{"formula": "Ag2HgSnTe2Se2", "sg": "C2", "xc": "HSE06+D3", "computed energy band gap [eV]": 0.50}
{"formula": "Na3Li", "sg": "Immm", "xc": "DFT-r2SCAN", "ΔE for the lowest-energy site swap of two unlike atoms [eV]": -0.02}
{"formula": "trigonal thallium vanadium oxide (Tl3V5O14)", "sg": "P31m, no. 157", "xc": "DFT-HSE06", "computed direct gap Eg^dir [eV]": 2.95, "computed energy gap including spin-orbit interaction [eV]": 2.91}
{"formula": "tetragonal copper aluminum selenide (Cu3AlSe4)", "sg": "I-42m, no. 121", "case": "(001) facet", "xc": "r2SCAN+rVV10", "E_vac − EF [eV]": 5.94}
{"formula": "perovskite SmMnO3", "case": "neutral V_O center", "xc": "DFT-r2SCAN", "remark": "4f moments left out", "ΔM_tot per vacancy [μB]": 0.00}
{"formula": "tetragonal Zr2CoCuSn2 intermetallic", "sg": "I-42d, no. 122", "case": "(213) facet, nonmagnetic calculation", "xc": "DFT-r2SCAN", "remark": "may be polar", "surface energy per unit area [J/m2]": 1.95}
{"formula": "monoclinic Ta5W5Mo2 intermetallic", "sg": "C2/m, no. 12", "xc": "DFT-r2SCAN", "crystallographic density Dx [g/cm³]": 16.80, "ΔE vs. competing phases [meV/atom]": 28, "atomization energy per atom [eV per atom]": 7.69, "density of states at the Fermi level [per eV per atom]": 0.51}
{"formula": "trigonal SrGeTeO6", "sg": "P312, no. 149", "xc": "HSE06+D3", "computed direct gap Eg^dir [eV]": 5.59, "crystallographic density Dx [g/cm³]": 5.40}
{"formula": "tetragonal Be2GeSiAs4", "sg": "I-4, no. 82", "xc": "DFT-r2SCAN", "atomic volume [Å3/atom]": 19.4}
{"formula": "hexagonal titanium copper antimonide (Ti5CuSb3)", "sg": "P63/mcm, no. 193", "case": "(11-20) facet", "xc": "DFT-r2SCAN", "surface energy per unit area [J/m2]": 1.44}
{"formula": "orthorhombic LaCu3 intermetallic", "sg": "Pnma, no. 62", "case": "(101) facet", "xc": "the study of adsorption in HSE06+D4 (starting from r2SCAN's structures)", "H adsorption energy (HSE06+D4) [eV]": -0.56}
{"formula": "orthorhombic magnesium niobium oxide (MgNb2O6)", "sg": "Pbcn, no. 60", "xc": "DFT-HSE06", "atomic volume [Å3/atom]": 11.3, "lab value": "volume = 11.31 Å³/atom (diffraction)"}
{"formula": "hexagonal Ti3SiN2", "sg": "P63/mmc, no. 194", "case": "He_i center", "xc": "DFT-r2SCAN", "binding energy (BE) of one additional He atom [eV]": -3.84, "volume occupied by a single inserted He atom [Å³]": 6.7, "He-induced change in net cell magnetic moment (one atom added) [μB]": 0.00}
{"formula": "YWC2", "sg": "Pnma", "xc": "DFT-r2SCAN", "crystallographic density Dx [g/cm³]": 9.46, "ΔE vs. competing phases [meV/atom]": 6, "atomization energy per atom [eV per atom]": 7.21, "density of states at the Fermi level [per eV per atom]": 0.28}
{"formula": "orthorhombic potassium zinc selenide (K2ZnSe2)", "sg": "Ibam, no. 72", "xc": "DFT-r2SCAN", "self-trapped hole level depth [eV]": 0.88, "EST (hole) [eV]": 0.205}
{"formula": "rhombohedral Na2Sn(SO4)2", "sg": "R-3m, no. 166", "xc": "DFT-r2SCAN", "electron polaron level below the CBM [eV]": 2.57, "stabilization energy due to electron self-trapping [eV]": 1.09}